Simulation summary

Crystal & Space group & System & experiment & Theory & Remark & Result \\
\hline
Pd6Te & R-3m, #166 & - & - & PET-OMat-S (machine-learned potential) & - & volume 16 Å³/atom \\
Zr3Rh & Pm-3n & on the lattice of Nb3Rh & - & LDA & - & density of states within about 0.2 eV of the Fermi level 0.941 states/eV per atom \\
CuOSc3 & Cmcm, #63 & [100] axis strained uniaxially by +1% & - & r²SCAN & - & volume 16 Å³/atom \\
discandium carbide & P-3m1, #164 & -1.5% biaxial strain parallel to (0001) & - & HSE & - & density of states within about 0.2 eV of the Fermi level 0.504 states/eV per atom; mean Fermi velocity 2.742 10⁵ m/s; energy relative to the unstrained cell 6.790 meV/atom; mean in-plane stress, positive in tension -4.193 GPa \\
GeH3Br & Cmc21 & - & - & HSE06+D3 & - & mean electron mass 0.54 m_e \\
CsScH2P2O8 & P21/c & +3% uniaxial strain along [100] & - & GGA-PBEsol & - & lowest optical phonon at the zone centre (negative if imaginary) 32.60 cm⁻¹; mean electronic relative permittivity 2.915; long-wavelength refractive index (mean over directions) 1.707 \\
CInNbZr & P-3m1, #164 & - & - & r²SCAN & - & density 7.566 g/cm³; mean distance to the nearest neighbour 2.447 Å; lattice constant a 3.274 Å; lattice constant c 14.70 Å; mean distance from the Zr site to its 3 nearest neighbours 2.275 Å \\
BaCoSn3 & I4mm, #107 & [110]–[001] shear strain: +3.6% & - & PBEsol+DMFT & - & largest lasting moment of a d shell in the paramagnet 0.209 μB; largest instantaneous moment of a d shell 1.383 μB; mass enhancement of the quasiparticles 1.296 \\
C7H5N & Pc & - & a = 3.829, b = 6.033, c = 12.139 Å (single crystal, 135 K, single-crystal X-ray diffraction, on the paper's own axes) & r2SCAN+D3(BJ) & - & lattice constant a 3.737 Å; lattice constant b 5.882 Å; lattice constant c 12.04 Å; density 1.300 g/cm³; mean distance to the nearest neighbour 1.135 Å; β of the conventional cell 95.38 ° \\
AlInO3 & R3c, #161 & -3% biaxial strain parallel to (10-10) & - & GGA-PBEsol & - & energy relative to the unstrained cell 19.17 meV/atom; mean in-plane stress, positive in tension -10.29 GPa \\
Co6FeV & P-6m2, #187 & - & - & GGA-PBEsol & doubtful & lowest optical phonon at the zone centre (negative if imaginary) 144.8 cm⁻¹ \\
MnCoPd2Fe8 & I4mm & - & - & GGA-PBEsol & - & density of states within about 0.4 eV of the Fermi level 1.012 states/eV per atom; spin polarisation near the Fermi level -6.16 %; largest spin moment on one atom 3.311 μB \\